Simulation summary

When CdSe (P63mc) at ambient pressure is measured, the volume is 28.05 Å³/atom (diffraction). Calculations on wurtzite CdSe (space group P63mc) (external pressure of 6 GPa) with bond-order (force field) yield a volume of 25.4 Å³ per atom.
Calculations on Pb3SeTe2 (space group P-3m1) with DFT (PBE) yield a volume of 33.5 Å³ per atom.
With GFN1-xTB (tight binding), we obtain for B8N6PAs (space group Pmm2) (external pressure of 1.5 GPa) a volume of 9.7 Å³ per atom.
With DFT (PBEsol), we obtain for Mn2SiTeO7 (space group Cm) (-1.6% equibiaxial strain in (001)) a volume of 11.6 Å³ per atom.
Calculations on SnGeSi4N8 (space group Pm) with GFN1-xTB (tight binding) yield a volume of 11.9 Å³ per atom.
With DFT-LDA, we obtain for MgZn3O4 (space group C2/m) a volume of 9.3 Å³ per atom.
Calculations on InGaAlP3 (space group Imm2) with MACE-MPA-0+D3(BJ) (machine-learned potential) yield a volume of 22.0 Å³ per atom.
With PET-OMat-S (machine-learned potential), we obtain for TaNbCN (space group P3m1) (under uniaxial strain of +1.2% in the [0001] direction) a volume of 11.4 Å³ per atom.
With PBE+U, we obtain for NiSnO3 (space group R-3) a volume of 11.5 Å³ per atom.
Calculations on W3MoSSe7 (space group P3m1) (+1% equibiaxial strain in (0001)) with rev-vdW-DF2 yield a volume of 20.5 Å³ per atom.
With DFT (PBEsol), we obtain for Pb4SSe2Te (space group Cm) (+0.75% biaxial strain in the (100) plane) a volume of 29.1 Å³ per atom.
Calculations on ZrHf3Si4 (space group Pmm2) (external pressure of 6 GPa) with DFT (PBE) yield a volume of 16.9 Å³ per atom.